Relaxed structures from a DFT study of Re on Be's site in BeO (P63mc)

They can include metastable forms and reference structures, such as a clean host or a free molecule. Learned potentials proposed many of the starting structures, and made any amorphous part.

A periodic cell (Be51O52Re, charge +3, atomic moments summing to 2 μB), relaxed in r2SCAN with forces of up to 0.43 eV/Å left:
104
Lattice="6.7271 6.991 0 -2.6908 9.3213 0 4.0363 2.3303 8.741" pbc="T T T"
Be 0.014 6.206 0.011
Be 2.687 6.233 0.009
Be 1.329 8.533 0.011
Be 2.706 10.888 0.01
Be 1.35 13.184 0.01
Be 4.018 13.212 0.009
Be 1.47 4.011 0.057
Be 5.316 6.046 0.057
Be -1.297 8.367 0.059
Be 3.858 8.59 0.058
Be 0.178 10.903 0.057
Be 5.268 11.016 0.059
O 1.35 3.888 1.657
O 4.03 3.876 1.673
O 0.001 6.213 1.653
O 2.692 6.219 1.657
O 5.37 6.209 1.656
O -1.344 8.538 1.653
O 1.34 8.544 1.653
O 4.028 8.548 1.654
O 6.725 8.546 1.678
O 0.007 10.87 1.657
O 2.701 10.876 1.654
O 5.38 10.886 1.654
O 4.031 13.213 1.653
Be 2.685 3.099 2.194
Be 4.014 5.44 2.185
Be 1.343 5.464 2.201
Be 5.303 7.731 2.24
Be 0.017 7.754 2.209
Be 2.668 7.767 2.206
Be -1.275 10.048 2.241
Be 1.37 10.082 2.201
Be 4.033 10.104 2.213
Be 6.722 10.187 2.241
Be 2.707 12.42 2.175
Be 5.384 12.454 2.205
Be 4.037 14.75 2.208
O 1.341 5.443 3.831
O 0 7.768 3.841
O 2.689 7.769 3.837
O 5.379 7.766 3.834
O 8.074 7.764 3.837
O 1.346 10.092 3.83
O 4.036 10.097 3.837
O 6.725 10.103 3.836
O 5.383 12.431 3.836
O 4.041 14.76 3.833
O 2.695 3.109 3.858
O 4.035 5.43 3.858
O 2.686 12.43 3.857
Be 4.038 3.882 4.141
Be 4.061 13.216 4.35
Be 1.324 3.907 4.356
Be 2.664 6.232 4.352
Be 5.408 6.221 4.355
Be 1.341 8.54 4.374
Be 4.029 8.547 4.377
Be 6.727 8.548 4.374
Be 0.007 10.847 4.356
Be 2.689 10.846 4.35
Be 5.369 10.882 4.377
Be 6.724 13.212 4.375
Be 5.387 15.524 4.379
O 2.678 6.233 6.005
O 5.401 6.226 6.003
O 4.039 8.538 6.022
O 9.407 8.523 6.004
O 1.339 8.553 6.026
O 6.731 8.551 6.017
O 2.691 10.854 6.004
O 5.373 10.877 6.022
O 8.05 10.886 6.002
O 4.058 13.209 6.004
O 6.736 13.208 6.027
O 5.377 15.527 6.027
O 4.033 3.883 6.33
Be 2.571 3.041 6.391
Be 4.037 5.57 6.391
Be 2.804 12.362 6.389
Be 8.05 7.741 6.545
Be 2.678 7.8 6.545
Be 5.393 7.792 6.544
Be 1.339 10.086 6.535
Be 4.05 10.076 6.545
Be 6.697 10.097 6.545
Be 5.414 12.424 6.545
Be 8.065 12.442 6.535
Be 4.049 14.758 6.537
Be 6.728 14.759 6.551
O 6.707 5.411 8.221
O 4.04 5.694 8.169
O 8.042 7.724 8.213
O 2.668 7.813 8.209
O 5.402 7.793 8.206
O 9.188 9.969 8.166
O 4.048 10.066 8.205
O 6.691 10.1 8.205
O 2.916 12.298 8.168
O 5.432 12.424 8.211
O 8.108 12.42 8.216
O 6.726 14.759 8.218
O 8.059 17.125 8.217
Re 4.027 3.883 8.475

A periodic cell (Be51O52Re, charge +1), relaxed in r2SCAN with forces of up to 0.33 eV/Å left:
104
Lattice="6.7271 6.991 0 -2.6908 9.3213 0 4.0363 2.3303 8.741" pbc="T T T"
Be 1.406 3.987 0.038
Be 5.299 6.11 0.04
Be 0.011 6.209 0.011
Be 2.688 6.227 0.012
Be -1.286 8.44 0.036
Be 1.333 8.536 0.011
Be 3.912 8.545 0.036
Be 0.129 10.858 0.04
Be 2.723 10.882 0.018
Be 5.332 10.994 0.037
Be 1.333 13.174 0.018
Be 4.014 13.23 0.017
O 1.35 3.888 1.662
O 4.03 3.875 1.67
O 0.001 6.213 1.659
O 2.693 6.217 1.665
O 5.368 6.209 1.663
O -1.343 8.54 1.656
O 1.34 8.544 1.659
O 4.029 8.546 1.657
O 0.007 10.871 1.663
O 2.7 10.878 1.665
O 5.384 10.886 1.657
O 4.028 13.213 1.664
O 6.725 8.544 1.795
Be 2.691 3.103 2.208
Be 1.344 5.448 2.201
Be 4.024 5.43 2.208
Be 0.006 7.763 2.205
Be 2.682 7.768 2.203
Be 5.363 7.762 2.225
Be -1.334 10.086 2.225
Be 1.356 10.09 2.2
Be 4.041 10.101 2.201
Be 6.726 10.116 2.225
Be 2.69 12.429 2.202
Be 5.383 12.441 2.202
Be 4.034 14.761 2.2
O 1.343 5.443 3.836
O 0 7.766 3.846
O 2.687 7.773 3.841
O 1.347 10.093 3.835
O 4.041 10.096 3.839
O 5.384 12.431 3.84
O 4.039 14.762 3.835
O 2.694 3.108 3.864
O 4.033 5.427 3.865
O 5.371 7.764 3.856
O 8.079 7.757 3.857
O 6.724 10.11 3.856
O 2.684 12.431 3.863
Be 1.332 3.897 4.368
Be 4.034 3.881 4.371
Be 2.676 6.226 4.363
Be 5.394 6.218 4.368
Be 1.341 8.545 4.378
Be 4.032 8.543 4.381
Be 6.727 8.547 4.375
Be 0.001 10.857 4.368
Be 2.692 10.857 4.361
Be 5.376 10.88 4.381
Be 4.05 13.213 4.361
Be 6.728 13.208 4.378
Be 5.383 15.528 4.384
O 2.674 6.239 6.003
O 5.406 6.229 6.006
O 4.037 8.537 6.03
O 9.406 8.518 6.006
O 1.336 8.555 6.03
O 6.732 8.552 6.027
O 2.692 10.847 6.002
O 5.37 10.879 6.029
O 8.046 10.889 6.006
O 4.065 13.209 6.001
O 6.739 13.209 6.03
O 5.377 15.522 6.034
O 4.035 3.883 6.145
Be 4.037 5.561 6.485
Be 9.308 10.037 6.485
Be 2.798 12.365 6.482
Be 8.056 7.742 6.557
Be 2.675 7.795 6.558
Be 5.395 7.785 6.556
Be 1.337 10.102 6.552
Be 4.043 10.079 6.557
Be 6.704 10.101 6.556
Be 5.411 12.429 6.557
Be 8.079 12.435 6.551
Be 4.037 14.749 6.553
Be 6.727 14.759 6.562
O 4.039 5.775 8.132
O 9.12 9.928 8.132
O 2.985 12.261 8.13
O 6.7 5.402 8.224
O 8.031 7.703 8.217
O 2.654 7.833 8.216
O 5.41 7.807 8.214
O 4.056 10.053 8.211
O 6.675 10.1 8.212
O 5.457 12.426 8.217
O 8.115 12.42 8.221
O 6.726 14.759 8.221
O 8.056 17.132 8.223
Re 4.031 3.88 8.453

A periodic cell (Be51O52Re, charge +1, atomic moments summing to 1.9 μB), relaxed in r2SCAN with forces of up to 0.35 eV/Å left:
104
Lattice="6.7271 6.991 0 -2.6908 9.3213 0 4.0363 2.3303 8.741" pbc="T T T"
Be 1.459 4 0.042
Be 5.308 6.054 0.045
Be 0.019 6.23 0.01
Be 2.701 6.228 0.014
Be -1.324 8.491 0.025
Be 1.314 8.545 0.013
Be 3.892 8.516 0.043
Be 0.086 10.874 0.032
Be 2.729 10.871 0.02
Be 5.38 11.005 0.039
Be 1.347 13.149 0.019
Be 4.029 13.218 0.016
O 1.364 3.896 1.673
O 4.039 3.867 1.677
O 0.004 6.219 1.659
O 2.701 6.218 1.669
O 5.367 6.197 1.671
O -1.351 8.545 1.655
O 1.337 8.546 1.66
O 4.021 8.54 1.659
O 6.699 8.559 1.75
O 0.005 10.875 1.667
O 2.708 10.873 1.662
O 5.391 10.896 1.659
O 4.033 13.209 1.667
Be 2.695 3.101 2.209
Be 4.026 5.423 2.211
Be 1.348 5.454 2.201
Be 0 7.769 2.2
Be 2.675 7.767 2.207
Be 5.351 7.755 2.225
Be -1.343 10.091 2.198
Be 1.354 10.092 2.195
Be 4.046 10.1 2.2
Be 6.728 10.13 2.22
Be 2.696 12.425 2.204
Be 5.388 12.448 2.205
Be 4.037 14.759 2.2
O 1.346 5.445 3.842
O 0.001 7.766 3.844
O 2.69 7.772 3.844
O 8.069 7.76 3.838
O 1.35 10.092 3.833
O 4.04 10.098 3.84
O 6.724 10.108 3.85
O 5.385 12.433 3.844
O 4.041 14.758 3.836
O 2.695 3.107 3.873
O 4.035 5.425 3.874
O 5.373 7.766 3.851
O 2.682 12.432 3.872
Be 1.329 3.898 4.362
Be 4.03 3.882 4.358
Be 2.681 6.228 4.367
Be 5.402 6.22 4.364
Be 1.343 8.543 4.375
Be 4.035 8.547 4.382
Be 6.729 8.547 4.373
Be -0.002 10.846 4.354
Be 2.69 10.86 4.368
Be 5.375 10.882 4.38
Be 4.05 13.212 4.369
Be 6.73 13.209 4.381
Be 5.385 15.529 4.375
O 2.685 6.242 6.011
O 5.423 6.239 5.997
O 1.343 8.547 6.024
O 4.042 8.544 6.03
O 9.405 8.496 5.989
O 6.741 8.553 6.025
O 2.686 10.857 6.012
O 5.367 10.88 6.027
O 8.04 10.883 6.003
O 4.059 13.208 6.01
O 6.748 13.2 6.036
O 5.388 15.514 6.023
O 4.012 3.89 6.191
Be 4.058 5.596 6.487
Be 9.271 9.999 6.46
Be 2.79 12.374 6.518
Be 8.056 7.724 6.561
Be 2.683 7.8 6.559
Be 5.404 7.796 6.564
Be 1.338 10.088 6.553
Be 4.037 10.088 6.563
Be 6.692 10.101 6.557
Be 5.409 12.429 6.563
Be 8.093 12.426 6.55
Be 4.053 14.753 6.557
Be 6.737 14.751 6.561
O 4.14 5.837 8.137
O 9.053 9.807 8.125
O 6.734 5.414 8.217
O 8.026 7.661 8.219
O 2.672 7.832 8.213
O 5.427 7.84 8.216
O 4.035 10.083 8.211
O 6.655 10.107 8.211
O 2.923 12.324 8.158
O 5.447 12.43 8.22
O 8.173 12.383 8.222
O 6.748 14.737 8.221
O 8.054 17.098 8.213
Re 3.869 3.928 8.425

A periodic cell (Be51O52Re, charge -1, atomic moments summing to 1.7 μB), relaxed in r2SCAN with forces of up to 0.15 eV/Å left:
104
Lattice="6.7271 6.991 0 -2.6908 9.3213 0 4.0363 2.3303 8.741" pbc="T T T"
Be 1.383 3.947 0.019
Be 0.016 6.184 0.001
Be 2.708 6.242 0.001
Be 5.316 6.152 0.02
Be -1.304 8.464 0.018
Be 1.316 8.544 0.001
Be 3.968 8.541 0.013
Be 0.063 10.85 0.017
Be 2.722 10.881 0.011
Be 5.349 10.964 0.024
Be 1.333 13.169 0.014
Be 4.007 13.236 0.012
O 1.359 3.896 1.671
O 4.033 3.873 1.675
O 0.003 6.204 1.664
O 2.7 6.224 1.667
O 5.369 6.205 1.67
O -1.344 8.528 1.666
O 1.333 8.546 1.663
O 4.022 8.552 1.665
O 0.013 10.87 1.669
O 2.699 10.88 1.67
O 5.374 10.893 1.671
O 4.025 13.212 1.671
O 6.727 8.551 1.794
Be 2.687 3.099 2.202
Be 1.351 5.442 2.194
Be 4.032 5.433 2.204
Be -0.001 7.761 2.195
Be 2.687 7.774 2.194
Be 5.383 7.776 2.189
Be -1.353 10.098 2.188
Be 1.349 10.095 2.193
Be 4.044 10.099 2.196
Be 6.728 10.098 2.192
Be 2.688 12.429 2.206
Be 5.38 12.435 2.198
Be 4.03 14.766 2.194
O 1.345 5.444 3.837
O 0 7.764 3.843
O 2.687 7.773 3.841
O 1.348 10.092 3.835
O 4.041 10.094 3.844
O 5.383 12.431 3.843
O 4.037 14.76 3.837
O 2.69 3.105 3.854
O 4.033 5.431 3.855
O 5.371 7.765 3.856
O 8.079 7.756 3.854
O 6.723 10.114 3.858
O 2.688 12.427 3.855
Be 1.337 3.892 4.376
Be 4.033 3.881 4.408
Be 2.684 6.221 4.375
Be 5.387 6.218 4.377
Be 1.341 8.545 4.379
Be 4.037 8.539 4.385
Be 6.729 8.548 4.369
Be -0.002 10.863 4.374
Be 2.691 10.862 4.374
Be 5.379 10.878 4.385
Be 4.042 13.21 4.374
Be 6.729 13.206 4.381
Be 5.381 15.532 4.381
O 2.669 6.24 6
O 5.412 6.231 6.005
O 1.334 8.548 6.021
O 4.039 8.531 6.031
O 9.409 8.513 6
O 6.737 8.555 6.025
O 2.691 10.835 5.999
O 5.366 10.879 6.032
O 8.044 10.895 6.004
O 4.066 13.21 6
O 6.733 13.211 6.022
O 5.38 15.523 6.023
O 4.037 3.876 6.058
Be 4.038 5.552 6.576
Be 8.065 7.747 6.572
Be 2.674 7.785 6.575
Be 5.402 7.778 6.576
Be 9.325 10.047 6.566
Be 1.336 10.106 6.561
Be 4.036 10.076 6.577
Be 6.711 10.108 6.575
Be 2.782 12.369 6.564
Be 5.401 12.432 6.575
Be 8.085 12.432 6.564
Be 4.03 14.745 6.566
Be 6.724 14.758 6.564
O 4.03 5.954 8.134
O 9 9.85 8.126
O 3.108 12.159 8.123
O 6.739 5.417 8.213
O 8.03 7.671 8.219
O 5.448 7.829 8.218
O 2.625 7.856 8.219
O 4.062 10.009 8.218
O 6.646 10.122 8.217
O 5.476 12.439 8.22
O 8.083 12.446 8.211
O 6.726 14.758 8.219
O 8.048 17.098 8.212
Re 4.047 3.915 8.369

A periodic cell (Be51O52Re, charge -3, atomic moments summing to 1.7 μB), relaxed in r2SCAN with forces of up to 0.41 eV/Å left:
104
Lattice="6.7271 6.991 0 -2.6908 9.3213 0 4.0363 2.3303 8.741" pbc="T T T"
Be 2.696 10.864 0
Be -1.621 8.789 0.142
Be 5.693 6.485 0.155
Re 0.022 1.481 0.303
O 4.02 3.841 1.655
O 1.365 3.906 1.677
O 0.015 6.177 1.661
O 2.695 6.207 1.66
O 1.345 8.515 1.664
O 3.982 8.538 1.671
O 0.076 10.847 1.689
O 2.716 10.857 1.657
O 5.375 10.906 1.672
O 4.023 13.182 1.662
O 5.337 6.098 1.756
O -1.301 8.408 1.762
Be 5.396 7.739 2.073
Be -1.357 10.053 2.059
Be 2.685 3.066 2.182
Be 1.363 5.44 2.175
Be 4.012 5.388 2.187
Be 0.024 7.718 2.2
Be 2.687 7.755 2.185
Be 1.37 10.063 2.18
Be 4.057 10.075 2.186
Be 2.682 12.407 2.171
Be 5.377 12.438 2.18
Be 4.033 14.727 2.225
O 6.718 8.67 2.293
Be 6.727 10.208 2.289
O 2.677 3.085 3.838
O 1.351 5.454 3.828
O 2.685 7.76 3.842
O 1.369 10.061 3.821
O 4.055 10.085 3.838
O 2.687 12.408 3.824
O 5.379 12.441 3.832
O 4.008 5.401 3.851
O 0.027 7.733 3.865
O 5.32 7.72 3.914
O 8.123 7.704 3.9
O 6.715 10.218 3.946
O 4.035 14.743 3.855
Be 6.728 8.532 4.246
Be 2.696 10.833 4.348
Be 4.044 13.209 4.349
Be 1.342 3.915 4.381
Be 4.023 3.862 4.363
Be 2.685 6.215 4.361
Be 5.373 6.205 4.366
Be 1.351 8.523 4.382
Be 4.041 8.521 4.393
Be -0.001 10.822 4.356
Be 5.365 10.899 4.42
Be 6.73 13.196 4.382
Be 5.398 15.521 4.383
O 4.072 13.216 5.948
O 4.037 3.877 5.998
O 2.667 6.227 5.981
O 5.411 6.206 5.992
O 1.341 8.524 6.022
O 4.025 8.531 6.04
O 6.732 8.558 6.013
O 2.682 10.818 5.951
O 5.351 10.889 6.047
O 8.053 10.914 5.978
O 6.724 13.198 6.024
O 5.393 15.508 6.026
O 6.744 17.823 5.968
Be 2.739 12.384 6.431
Be 2.645 3.066 6.458
Be 4.041 5.479 6.508
Be 4.045 14.746 6.543
Be 2.687 7.766 6.58
Be 5.404 7.771 6.557
Be 8.071 7.766 6.587
Be 1.338 10.087 6.563
Be 4.016 10.09 6.62
Be 6.721 10.096 6.561
Be 5.373 12.428 6.59
Be 8.074 12.43 6.553
Be 6.723 14.751 6.571
O 9.118 9.952 7.95
O 2.996 12.269 7.917
O 4.031 5.751 8.036
O 6.731 5.413 8.18
O 7.988 7.69 8.182
O 2.655 7.795 8.219
O 5.406 7.784 8.21
O 4.091 10.033 8.208
O 6.694 10.109 8.208
O 5.43 12.429 8.221
O 8.073 12.444 8.187
O 6.724 14.745 8.214
O 8.062 17.042 8.178
Be 5.381 6.206 8.717
Be 6.756 8.538 8.713
Be 4.044 8.552 8.728
Be 5.353 10.851 8.728
Be 8.102 10.863 8.718
Be 3.966 13.192 8.739
Be 9.428 13.205 8.729
Be 5.366 15.543 8.722
Be 8.06 15.554 8.739

A periodic cell (Be51O52Re, charge +5), relaxed in r2SCAN with forces of up to 0.35 eV/Å left:
104
Lattice="6.7271 6.991 0 -2.6908 9.3213 0 4.0363 2.3303 8.741" pbc="T T T"
Be 0.015 6.203 0.014
Be 2.684 6.246 0.02
Be 1.319 8.53 0.015
Be 2.695 10.885 0.017
Be 4.025 13.201 0.016
Be 1.514 4.031 0.087
Be 5.337 6.004 0.088
Be -1.304 8.315 0.079
Be 3.817 8.625 0.081
Be 0.211 10.933 0.087
Be 5.219 11.025 0.079
O 6.719 8.544 1.51
O 1.353 3.889 1.687
O 0.003 6.214 1.658
O 2.693 6.225 1.682
O 5.367 6.205 1.69
O -1.343 8.527 1.663
O 1.336 8.544 1.659
O 4.022 8.55 1.668
O 0.006 10.875 1.687
O 2.703 10.874 1.679
O 5.372 10.891 1.667
O 4.034 13.21 1.678
O 4.031 3.878 1.898
Be 2.622 3.064 2.225
Be 1.334 5.486 2.21
Be 4.005 5.507 2.199
Be 0.028 7.744 2.226
Be 5.261 7.722 2.249
Be 2.651 7.78 2.219
Be 1.379 10.062 2.21
Be 4.038 10.096 2.232
Be 2.769 12.383 2.175
Be 5.399 12.464 2.218
Be 4.05 14.747 2.224
Be -1.228 10 2.252
Be 6.705 10.246 2.25
Be 4.044 3.88 3.734
O 1.326 5.453 3.832
O 2.687 7.778 3.845
O 5.396 7.778 3.822
O 8.065 7.761 3.824
O 1.343 10.075 3.833
O 4.041 10.085 3.846
O 6.715 10.098 3.821
O 5.392 12.428 3.845
O 4.059 14.767 3.837
O 0 7.768 3.858
O 2.68 3.101 3.972
O 4.038 5.445 3.987
O 2.7 12.422 3.991
Be 1.25 3.948 4.356
Be 2.591 6.277 4.355
Be 5.487 6.267 4.358
Be 1.337 8.527 4.402
Be 4.034 8.543 4.4
Be 6.73 8.556 4.39
Be 0.005 10.769 4.358
Be 2.69 10.757 4.355
Be 5.36 10.879 4.399
Be 6.714 13.222 4.402
Be 4.135 13.255 4.356
Be 5.402 15.526 4.404
Be 2.633 3.079 5.883
Be 4.035 5.495 5.855
Be 2.739 12.396 5.852
O 2.67 6.222 6.006
O 5.408 6.221 6.007
O 1.341 8.546 6.048
O 4.041 8.535 6.033
O 6.733 8.549 6.028
O 9.415 8.522 6.008
O 2.68 10.849 6.007
O 5.374 10.877 6.032
O 8.05 10.893 6
O 4.052 13.221 6.015
O 6.726 13.209 6.048
O 5.381 15.537 6.05
O 4.029 3.881 6.343
Be 8.059 12.44 6.549
Be 4.051 14.762 6.549
Be 2.693 7.785 6.56
Be 5.383 7.787 6.561
Be 8.053 7.761 6.562
Be 1.342 10.082 6.551
Be 4.049 10.086 6.558
Be 6.706 10.093 6.559
Be 5.396 12.416 6.564
Be 6.728 14.758 6.564
O 2.673 7.798 8.223
O 5.404 7.786 8.224
O 4.041 10.07 8.213
O 6.699 10.101 8.217
O 5.416 12.426 8.231
O 8.096 12.423 8.229
O 8.061 17.113 8.236
O 6.728 5.427 8.263
O 4.048 5.636 8.306
O 8.05 7.73 8.257
O 9.239 9.993 8.306
O 2.863 12.339 8.306
O 6.718 14.764 8.261
Re 4.029 3.881 8.382
Be 5.395 15.522 8.728

A periodic cell (Be51O52Re, charge -2, atomic moments summing to 0.9 μB), relaxed in r2SCAN with forces of up to 0.42 eV/Å left:
104
Lattice="6.7271 6.991 0 -2.6908 9.3213 0 4.0363 2.3303 8.741" pbc="T T T"
Be 5.598 6.397 0.1
Be -1.532 8.706 0.089
Re 0.019 1.427 0.436
O 4.015 3.839 1.647
O 1.345 8.516 1.649
O 2.705 10.855 1.647
O 1.353 3.899 1.663
O 5.33 6.1 1.748
O 0.015 6.176 1.65
O 2.693 6.205 1.65
O 3.995 8.525 1.661
O 0.039 10.837 1.657
O 5.372 10.906 1.67
O 4.021 13.182 1.652
O -1.296 8.406 1.752
Be 2.677 3.066 2.173
Be 1.361 5.438 2.171
Be 4.005 5.381 2.192
Be 0.029 7.707 2.202
Be 5.327 7.687 2.201
Be 2.68 7.753 2.18
Be -1.306 9.99 2.187
Be 1.364 10.066 2.169
Be 4.051 10.077 2.179
Be 2.681 12.406 2.169
Be 5.373 12.44 2.179
Be 4.031 14.72 2.218
O 6.716 8.672 2.32
Be 6.717 10.229 2.305
O 2.672 3.081 3.827
O 1.351 5.449 3.823
O 4.008 5.403 3.846
O 2.685 7.762 3.836
O 1.363 10.069 3.812
O 4.053 10.084 3.831
O 2.687 12.411 3.818
O 5.375 12.442 3.832
O 0.024 7.733 3.861
O 5.308 7.713 3.902
O 8.134 7.696 3.888
O 4.034 14.746 3.852
O 6.714 10.226 3.955
Be 6.728 8.543 4.27
Be 2.696 10.841 4.342
Be 4.041 13.209 4.35
Be 1.345 3.916 4.388
Be 4.021 3.863 4.354
Be 2.682 6.215 4.361
Be 5.369 6.192 4.38
Be 1.349 8.525 4.376
Be 4.027 8.528 4.397
Be 0.01 10.831 4.362
Be 5.361 10.903 4.42
Be 6.732 13.194 4.379
Be 5.399 15.508 4.396
O 4.04 3.884 5.979
O 2.67 6.23 5.982
O 5.408 6.211 5.996
O 1.343 8.529 6.016
O 4.028 8.539 6.038
O 6.737 8.553 6.001
O 2.684 10.831 5.953
O 5.351 10.886 6.048
O 8.062 10.908 5.989
O 4.069 13.216 5.957
O 6.726 13.197 6.022
O 5.394 15.517 6.034
O 6.744 17.835 5.973
Be 2.721 12.403 6.436
Be 2.672 3.089 6.457
Be 4.04 5.471 6.518
Be 1.343 10.089 6.55
Be 6.724 10.098 6.547
Be 4.041 14.752 6.543
Be 2.689 7.767 6.574
Be 5.401 7.774 6.553
Be 8.081 7.773 6.578
Be 4.013 10.098 6.606
Be 5.376 12.428 6.571
Be 8.079 12.432 6.55
Be 6.727 14.752 6.564
O 2.909 12.324 7.944
O 4.033 5.712 8.048
O 9.226 10.015 7.973
O 6.729 5.427 8.184
O 8.046 7.735 8.202
O 2.661 7.796 8.214
O 5.411 7.797 8.203
O 4.048 10.072 8.22
O 6.713 10.111 8.198
O 5.417 12.431 8.21
O 8.078 12.443 8.19
O 6.725 14.747 8.209
O 8.066 17.049 8.175
Be 5.37 6.222 8.701
Be 6.758 8.546 8.714
Be 4.039 8.559 8.723
Be 5.359 10.855 8.721
Be 8.101 10.87 8.7
Be 4.006 13.189 8.697
Be 6.736 13.196 8.734
Be 9.439 13.211 8.72
Be 5.374 15.549 8.722
Be 8.064 15.547 8.733

A periodic cell (Be51O52Re, charge -2, atomic moments summing to 2.6 μB), relaxed in r2SCAN with forces of up to 0.33 eV/Å left:
104
Lattice="6.7271 6.991 0 -2.6908 9.3213 0 4.0363 2.3303 8.741" pbc="T T T"
Be 5.446 6.253 0.007
Be 2.721 10.865 0.001
Be -1.556 8.738 0.084
Re 0.111 1.428 0.26
O 1.36 3.89 1.681
O 4.037 3.864 1.655
O 0.018 6.181 1.656
O 2.697 6.208 1.66
O 5.351 6.187 1.705
O -1.307 8.418 1.742
O 1.343 8.525 1.661
O 3.997 8.529 1.667
O 0.082 10.862 1.676
O 2.72 10.86 1.657
O 5.378 10.9 1.659
O 4.022 13.195 1.655
Be -1.369 10.051 2.052
Be 2.692 3.076 2.185
Be 1.357 5.429 2.182
Be 4.026 5.409 2.188
Be 0.016 7.724 2.199
Be 2.672 7.759 2.185
O 6.565 8.605 2.218
Be 1.368 10.074 2.186
Be 4.059 10.083 2.184
Be 2.691 12.412 2.177
Be 5.382 12.436 2.173
Be 4.037 14.748 2.201
Be 5.281 7.73 2.31
Be 6.706 10.158 2.266
O 2.684 3.092 3.84
O 1.352 5.445 3.832
O 4.021 5.408 3.845
O 2.682 7.762 3.84
O 1.361 10.07 3.826
O 4.054 10.081 3.836
O 2.69 12.414 3.827
O 5.385 12.434 3.823
O 4.029 14.757 3.836
O 0.017 7.741 3.858
O 5.299 7.717 3.948
O 8.102 7.734 3.876
O 6.724 10.178 3.93
Be 6.732 8.539 4.319
Be 2.696 10.842 4.345
Be 4.054 13.216 4.333
Be 1.345 3.902 4.386
Be 4.023 3.864 4.368
Be 2.684 6.213 4.363
Be 5.375 6.187 4.394
Be 1.344 8.527 4.376
Be 4.014 8.534 4.423
Be -0.004 10.84 4.355
Be 5.373 10.891 4.406
Be 6.732 13.197 4.376
Be 5.393 15.535 4.367
O 4.09 13.229 5.932
O 4.035 3.877 6.012
O 2.674 6.226 5.984
O 5.419 6.206 6.001
O 1.345 8.526 6.014
O 6.735 8.551 6.026
O 2.686 10.831 5.954
O 5.357 10.886 6.041
O 8.059 10.9 5.999
O 6.734 13.198 6.02
O 5.399 15.525 6.023
O 6.738 17.839 5.985
O 4.026 8.538 6.054
Be 2.756 12.405 6.414
Be 2.645 3.077 6.516
Be 4.046 5.479 6.516
Be 1.347 10.085 6.542
Be 4.055 14.751 6.542
Be 2.687 7.764 6.58
Be 5.398 7.766 6.57
Be 8.08 7.763 6.568
Be 4.015 10.1 6.614
Be 6.715 10.1 6.563
Be 5.386 12.431 6.571
Be 8.082 12.428 6.552
Be 6.731 14.751 6.561
O 3.041 12.316 7.901
O 4.059 5.756 8.036
O 9.099 9.943 8.046
O 6.753 5.434 8.186
O 8.06 7.718 8.214
O 2.665 7.793 8.216
O 5.424 7.795 8.216
O 4.052 10.058 8.218
O 6.673 10.107 8.21
O 5.454 12.432 8.215
O 8.092 12.432 8.195
O 6.733 14.741 8.21
O 8.049 17.031 8.163
Be 5.389 6.217 8.73
Be 6.746 8.549 8.73
Be 4.043 8.557 8.732
Be 5.341 10.858 8.733
Be 8.04 10.864 8.723
Be 4.062 13.199 8.725
Be 9.45 13.209 8.725
Be 5.384 15.528 8.733
Be 8.072 15.538 8.735

A periodic cell (Be51O52Re, atomic moments summing to 0.9 μB), relaxed in r2SCAN with forces of up to 0.48 eV/Å left:
104
Lattice="6.7271 6.991 0 -2.6908 9.3213 0 4.0363 2.3303 8.741" pbc="T T T"
Be 1.422 3.978 0.031
Be 5.298 6.098 0.041
Be 0.016 6.219 0.006
Be 2.701 6.233 0.009
Be -1.318 8.504 0.021
Be 1.308 8.55 0.011
Be 3.9 8.519 0.04
Be 0.093 10.875 0.03
Be 2.737 10.874 0.018
Be 5.391 10.981 0.029
Be 1.34 13.154 0.018
Be 4.026 13.228 0.015
O 1.363 3.894 1.67
O 4.038 3.869 1.675
O 0.004 6.215 1.66
O 2.7 6.22 1.668
O 5.365 6.196 1.672
O -1.347 8.542 1.658
O 1.334 8.548 1.663
O 4.016 8.545 1.665
O 0.01 10.875 1.669
O 2.706 10.876 1.665
O 5.388 10.892 1.661
O 4.033 13.21 1.667
O 6.708 8.546 1.773
Be 2.693 3.102 2.209
Be 1.349 5.446 2.198
Be 4.027 5.425 2.212
Be -0.002 7.768 2.198
Be 2.679 7.768 2.205
Be 5.37 7.763 2.204
Be -1.352 10.098 2.195
Be 1.353 10.095 2.197
Be 4.048 10.099 2.198
Be 6.731 10.103 2.199
Be 2.694 12.428 2.206
Be 5.387 12.44 2.2
Be 4.035 14.763 2.195
O 1.347 5.444 3.839
O 0.002 7.766 3.845
O 2.688 7.771 3.845
O 8.075 7.759 3.846
O 1.351 10.094 3.836
O 4.042 10.097 3.841
O 5.387 12.432 3.842
O 4.041 14.76 3.834
O 2.693 3.105 3.862
O 4.034 5.427 3.864
O 5.371 7.764 3.854
O 6.724 10.108 3.85
O 2.687 12.43 3.862
Be 1.334 3.892 4.367
Be 4.03 3.88 4.398
Be 2.685 6.222 4.373
Be 5.394 6.218 4.369
Be 1.344 8.545 4.379
Be 4.037 8.543 4.382
Be 6.728 8.546 4.371
Be -0.001 10.857 4.365
Be 2.693 10.864 4.37
Be 5.38 10.88 4.379
Be 4.048 13.212 4.368
Be 6.733 13.207 4.381
Be 5.384 15.531 4.378
O 2.683 6.238 6.008
O 5.42 6.232 6
O 4.041 8.541 6.031
O 9.408 8.504 5.996
O 1.343 8.55 6.026
O 6.738 8.554 6.026
O 2.69 10.854 6.009
O 5.367 10.882 6.026
O 8.04 10.888 6
O 4.067 13.212 6.001
O 6.746 13.205 6.031
O 5.388 15.518 6.023
O 4.032 3.884 6.099
Be 4.056 5.558 6.535
Be 9.292 10.018 6.527
Be 2.78 12.385 6.529
Be 8.061 7.736 6.566
Be 2.684 7.79 6.565
Be 5.402 7.785 6.568
Be 1.338 10.103 6.559
Be 4.036 10.088 6.566
Be 6.701 10.105 6.563
Be 5.408 12.432 6.566
Be 8.096 12.424 6.558
Be 4.045 14.751 6.559
Be 6.735 14.755 6.563
O 4.106 5.856 8.135
O 8.98 9.822 8.126
O 3.007 12.294 8.141
O 6.732 5.414 8.215
O 8.023 7.659 8.219
O 2.66 7.837 8.216
O 5.429 7.837 8.217
O 4.037 10.067 8.213
O 6.634 10.114 8.214
O 5.464 12.435 8.22
O 8.142 12.405 8.222
O 6.743 14.747 8.22
O 8.051 17.108 8.215
Re 3.901 3.878 8.39
